Calculated properties

According to SevenNet-l3i5 (machine-learned potential), SrSnI2 [P-3m1] (remark: without LO-TO splitting) has a top zone-centre optical mode of 148 cm-1.
At the PBEsol level, InGaSbAs [Cm] shows a mean atomic volume of 28.5 Å3/atom.
According to PBE, Cu2GaAlO4 [P2/m] (at p = 2.5 GPa) has a longest O bond length in the first coordination shell of 2.013 Å and a relative volume variation of -1.591 %.
In the lab, Mo2Se3Te (alloy, P63/mmc) shows an optical gap of 1.42 eV (1 layer, photoluminescence peak). At the HSE06@PBE level, Mo2Se3Te [P3m1] (+2.4% (0001) biaxial strain, out-of-plane dimension fixed) shows a calculated lowest direct band-gap energy E_dir of 1.421 eV.
In experiments on Si (Ia-3), the bulk modulus is 117 GPa (Si-III (bc8), pressure derivative fixed at 5, compression). According to LDA, Si-III has a K0 of 93 GPa.
Measurements on CdO (monteponite, Fm-3m) find a formation enthalpy of -258.2 kJ/mol, or -1.338 eV/atom. According to PBE, wurtzite CdO [P63mc] has a heat of formation of -1.01 eV/atom.
At the PBEsol level, SnGeO4 [P21/c] (biaxially strained by -0.8% in the (001) plane) shows a mean atomic volume of 9.8 Å3/atom.
According to PBEsol, Li5Cl4Br [I4/mmm] (at p = 8 GPa) has an a-axis lattice constant of 3.444 Å, a c of 24.27 Å, a mass density of 2.958 g/cc, a nearest-neighbor distance averaged over all atoms of 2.384 Å, a d_min(Li–first shell) of 2.357 Å and a longest Li bond length in the first coordination shell of 2.528 Å.
At the LDA level, BaCaVO4 [I4mm] (on the lattice of SrCaVO4) (remark: doubtful) shows a spin polarization near the Fermi level of 72.36 %.
According to LDA, InAlN2 [P3m1] (biaxially strained by +1.5% in the (0001) plane) (remark: doubtful) has a one-third of the trace of the high-frequency dielectric tensor of 6.096.
At the PBEsol level, fluorite-type LuH2 [Fm-3m] shows a C44 of 81.71 GPa, a directionally averaged bare plasma frequency of 5.132 eV, a direction-averaged resistivity scaling figure of merit (ρ0λ) of 13.74 10⁻¹⁶ Ω m², a ν_VRH of 0.230, a polycrystalline longitudinal sound velocity of 4.386 km/s and a shear sound speed (polycrystalline) of 2.599 km/s.
At the LDA level, Ga2AlSb3 [C2/m] (biaxially strained by +2% in the (001) plane) shows a density of states N(E) averaged over approximately EF ± 0.2 eV of 0.369 states/eV per atom.
At the LDA level, IrCo3 [Pm-3m] shows a density of states N(E) averaged over approximately EF ± 0.2 eV of 1.506 states/eV per atom, an average electron speed at the Fermi level of 3.203 10⁵ m/s, a spin polarization near the Fermi level of 8.17 % and a largest atomic spin magnetic moment of 0.779 μ_B.
According to CHGNet 0.3.0 (machine-learned potential), NiFe3O6 [R3] has a K0 of 108 GPa.
According to LDA, CoAuAg2 [Pmm2] has a magnetization M of 0.44 Bohr magnetons per atom.
According to PBEsol, Sc2O3 [C2/m] has a hole effective mass mh* harmonically averaged over directions of 2.510 mₑ.
According to PBEsol, B4 MgSe (biaxially strained by +3% in the (11-20) plane) has a strain component in the direction normal to (11-20) of -2.918 %.
According to PET-OMat-S (machine-learned potential), WGeC2 [P3m1] has a mean atomic volume of 12.8 Å3/atom.
According to SevenNet-l3i5 (machine-learned potential), AgNS3 [R3c] has a heat of formation of 0.42 eV/atom.
At the GFN1-xTB (tight binding) level, Bi2TeSe [P3m1] (biaxially strained by +2.25% in the (0001) plane) shows an E_strain of 5.078 meV per atom and an average in-plane stress (σxx + σyy)/2 (tensile > 0) of 1.263 GPa.
At the GW (G0W0 from PBE) level, YBiH2O4 [Pm] shows a calculated lowest direct band-gap energy E_dir of 4.338 eV.
At the PBEsol level, Mg2TiGeO6 [R3] (-1.6% uniaxial strain parallel to [0001]) shows a calculated band gap of 3.27 eV.
According to HSE06, Sn2SbVO6 [Pmm2] has a magnetization M of 0.10 Bohr magnetons per atom.
At the PBEsol level, GaAl [R-3m] shows a mean atomic volume of 16.7 Å3/atom.
According to CHGNet 0.3.0 (machine-learned potential), Hf2Ag [I4/mmm] (biaxially strained by +1.5% in the (001) plane) (remark: doubtful: it relaxed to a cell whose proportions differ from the given one's by over 8%) has an E_strain of 1.782 meV per atom and an average in-plane stress (σxx + σyy)/2 (tensile > 0) of 0.886 GPa.
Measurements on unstrained InBO3 (G0_1 (calcite type), R-3c) find a = 4.78, c = 15.49 Å. At the r²SCAN level, calcite-type InBO3 (biaxially strained by -4.5% in the (10-10) plane) shows a c of 14.81 Å, a mass density of 5.771 g/cc, a nearest-neighbor distance averaged over all atoms of 1.516 Å, a d_min(O–first shell) of 1.364 Å, a longest O bond length in the first coordination shell of 1.374 Å and a strain component in the direction normal to (10-10) of 4.019 %.
According to PBE, SiSn [P3m1] (biaxially strained by +3% in the (0001) plane) has an a-axis lattice constant of 4.386 Å, a c of 10.50 Å, a mass density of 4.182 g/cc, a nearest-neighbor distance averaged over all atoms of 2.616 Å, a d_min(Si–first shell) of 2.602 Å and a longest Si bond length in the first coordination shell of 2.670 Å.
According to PBEsol, Ga2Al2B3As7 [I-4m2] (at p = 10 GPa) has a mean atomic volume of 17.0 Å3/atom.
According to rev-vdW-DF2, SrBrI [P3m1] has a C33 of 14.89 GPa and a C44 of 5.26 GPa.
At the PBE level, Pd2Se3S [Pc] (remark: doubtful: it includes the strain energy of another functional's geometry) shows a heat of formation of -0.24 eV/atom.
According to PET-OMat-S (machine-learned potential), a two-dimensional structure of InSe (in-plane εxx = εyy = +3%) has a softest optical mode frequency at q = 0 (negative if unstable) of 61.67 cm-1.
At the MACE-MPA-0 (machine-learned potential) level, In2CO [P4/mmm] (biaxially strained by +2% in the (001) plane) shows a mean atomic volume of 14.0 Å3/atom.